| Formula | Symmetry | Theory | Result | lab value |
|---|---|---|---|---|
| LiPdGaF₆ | P-31c | GGA-PBE | formation energy -2.18 eV per atom | - |
| Cs₂ZrSb₂ | Ibam | HSE06 | calculated E_g (direct) 0.86 eV | - |
| pyrite-type RuTe₂ | - | r²SCAN | atomic volume 22.2 Å³ per atom | volume = 21.75 Å³/atom (diffraction) |
| FeSi(PO₄)₂ | C2/m | r2SCAN+U | atomic volume 10.3 Å³ per atom | - |